Computed values

Q: What does optB88-vdW give for B1-molybdenum mononitride (Fm-3m, cubic) (remark: without LO-TO splitting)?
A: The top optical phonon is 95 cm-1.

Task: estimate the PET-OMAD-S+D3(BJ) (machine-learned potential) result for InGaAl4N6 (Cm) (remark: without LO-TO splitting).
Answer: top optical phonon 772 cm-1

Measurements on unstrained ZnS (F-43m) find a highest zone-centre phonon of 277 cm⁻¹ (Raman scattering at room temperature).
Task: estimate the PBE result for zinc-blende ZnS (F-43m) (-3.6% biaxial strain in the (001) plane, other dimensions held) (remark: without LO-TO splitting).
Answer: top optical phonon 304 cm-1

Task: estimate the PBEsol result for AlBNAs (R3m) (-1.5% biaxial strain in the (0001) plane) (remark: without LO-TO splitting).
Answer: top optical phonon 851 cm-1